Calculated properties

DD-r2SCANH with spin-orbit coupling predicts that Ba2ScSbO6 (Fm-3m) has a calculated energy band gap of 6.4 eV. In experiments on it, the band gap is 4.2 eV (powder, diffuse reflectance).